Q: What does HSE06 hybrid DFT give for Ra₂MgF₆ (Fm-3m, no. 225)?
A: The energy of formation is -3.8 eV/atom.

Task: estimate the r2SCAN meta-GGA result for Ba3Pb5S8 (P1).
Answer: electronic permittivity by r2SCAN 7.75

Task: estimate the r2SCAN+rVV10 result for Cs₄Te₂Se₃S (P1, no. 1).
Answer: energy of formation -1.0 eV/atom

Task: estimate the strained cells' stresses (r2SCAN+rVV10) result for rock-salt BaTe (Fm-3m) (temperature: 300, bands: hse06, carriers: electrons, doping: 19).
Answer: longitudinal modulus, as AMSET was given it 57 GPa

Task: estimate the r2SCAN meta-GGA result for GdOsH₄ (C222₁, no. 20) (remark: the magnetic order is undecided).
Answer: net moment 1.2 μB/atom

Q: What does r2SCAN meta-GGA give for AgZnAl (P-3m1, no. 164)?
A: The energy of formation is 0.0 eV/atom.

Task: estimate the GGA-PBEsol result for CoPtO₂ (platinum cobaltate) (R-3m, no. 166).
Answer: resistivity at 300 K of a square wire 8 nm wide 8.4 μΩ cm

Task: estimate the r2SCAN meta-GGA result for KP2N3F2 (Pnc2).
Answer: density 2.85 g/cm³, energy above competing phases 12 meV/atom and cohesive energy 4.47 eV/atom

Task: estimate the r2SCAN with independent particles and HSE06's gap result for TlAsF₆ (thallium hexafluoroarsenate) (R-3, no. 148) (gap: HSE06, wavelength: 589, thickness: 500).
Answer: electronic permittivity by independent particles 2.48

As measured, YInO3 (P63cm) has a volume of 13.86 Å³/atom (diffraction).
Task: estimate the r2SCAN meta-GGA result for orthorhombic perovskite yttrium indium oxide.
Answer: volume 13 Å³/atom

Task: estimate the r2SCAN meta-GGA result for Rb₆Cd₈O₁₁ (C2/c, no. 15).
Answer: energy of formation -1.2 eV/atom

Task: estimate the r2SCAN, for the best-conducting or the mean polarisation result for SrNiCd2 (Cmcm).
Answer: energy of the lowest plasmon for the best-conducting or the mean polarisation 8.47 eV